First-principles data

La3Ti2RuO9 (P4/mmm, tetragonal) by MACE-MPA-0 (machine-learned potential) (remark: without LO-TO splitting) → highest zone-center phonon 679 cm-1
InAlGa2Se6 (Cm, monoclinic) by MACE-MPA-0 (machine-learned potential) (remark: without LO-TO splitting) → highest zone-center phonon 261 cm-1
GeSb2S4 (I-4m2, tetragonal) by PET-OMat-S (machine-learned potential) (remark: without LO-TO splitting) → highest zone-center phonon 221 cm-1
Ru2Nb3N5 (R-3m, rhombohedral) by PET-OMAD-S (machine-learned potential) (remark: without LO-TO splitting) → highest zone-center phonon 610 cm-1
half-Heusler TiPtGe, biaxially strained by +1% in the (111) plane, cell otherwise fixed by PET-MAD-S 1.6 (machine-learned potential) (remark: without LO-TO splitting) → highest zone-center phonon 243 cm-1
ScNbMo2 (P2/m, monoclinic) by PET-MAD-S 1.6 (machine-learned potential) (remark: without LO-TO splitting) → highest zone-center phonon 290 cm-1
Zr4CdGeC2 (P-6m2) by PET-MAD-S 1.6 (machine-learned potential) (remark: without LO-TO splitting) → highest zone-center phonon 566 cm-1
zinc-blende GaAs (F-43m), -1.5% biaxial strain in the (110) plane by LDA (remark: without LO-TO splitting) → highest zone-center phonon 282 cm-1 [measured: unstrained GaAs (F-43m): highest zone-centre phonon = 267.5 cm⁻¹ (zone-centre TO phonon)]
FePtNi6 (Fm-3m) by MACE-MPA-0 (machine-learned potential) (remark: without LO-TO splitting) → highest zone-center phonon 279 cm-1
zinc-blende AlAs (F-43m) by r²SCAN (remark: without LO-TO splitting) → highest zone-center phonon 358 cm-1 [measured: highest zone-centre phonon = 363 cm⁻¹ (zinc blende, Raman)]
t-tellurium, -2.25% equibiaxial strain in (0001) by PBE+D3(BJ) (remark: without LO-TO splitting) → highest zone-center phonon 125 cm-1 [measured: unstrained Te (P3221): highest zone-centre phonon = 142 cm⁻¹ (Raman)]
Cs2Pt3S2Se2 (Fmm2, orthorhombic), +1.5% [100] uniaxial strain by SevenNet-l3i5 (machine-learned potential) (remark: without LO-TO splitting) → highest zone-center phonon 306 cm-1
B2AlSb3 (Imm2, orthorhombic) by MACE-MPA-0 (machine-learned potential) (remark: without LO-TO splitting) → highest zone-center phonon 438 cm-1
tungsten disulfide (P63/mmc, hexagonal), same cell size and shape as WSe2 by rev-vdW-DF2 (remark: without LO-TO splitting) → highest zone-center phonon 404 cm-1 [measured: WS2 (P63/mmc): highest zone-centre phonon = 438 cm⁻¹ (at 300 K, by infrared reflectance, on a pressed pellet)]
B11 ZrAg, -1% equibiaxial strain in (100) by EAM (force field) (remark: without LO-TO splitting) → highest zone-center phonon 192 cm-1
bismuth tantalate (Cmmm, orthorhombic) by SevenNet-l3i5 (machine-learned potential) (remark: without LO-TO splitting) → highest zone-center phonon 741 cm-1
Pt3Mg3SnSb (Pmm2, orthorhombic) by SevenNet-l3i5 (machine-learned potential) (remark: doubtful: it relaxed to a cell whose proportions differ from the given one's by over 8%; without LO-TO splitting) → highest zone-center phonon 305 cm-1
YSeH (P-6m2, hexagonal) by LDA (remark: without LO-TO splitting) → highest zone-center phonon 1140 cm-1
orthorhombic lithium magnesium nitride by GGA-PBEsol (remark: without LO-TO splitting) → highest zone-center phonon 610 cm-1
Ga2Al2P3As (Amm2, orthorhombic), -2.4% [010] uniaxial strain by GGA-PBE (remark: without LO-TO splitting) → highest zone-center phonon 433 cm-1
ordered Mg0.5Zn0.5O (Cmmm, orthorhombic), -0.8% equibiaxial strain in (001) by GGA-PBE (remark: without LO-TO splitting) → highest zone-center phonon 573 cm-1
wurtzite cadmium selenide by bond-order (force field) (remark: without LO-TO splitting) → highest zone-center phonon 228 cm-1
MnMoN2 (P-6m2, hexagonal) by MACE-MPA-0 (machine-learned potential) (remark: not the ground state; without LO-TO splitting) → highest zone-center phonon 525 cm-1
cubic HfO2 (Fm-3m) by GGA-PBEsol (remark: without LO-TO splitting) → highest zone-center phonon 587 cm-1 [measured: HfO2 (monoclinic, P21/c): highest zone-centre phonon = 774 cm⁻¹ (highest Raman-active mode, Raman spectroscopy)]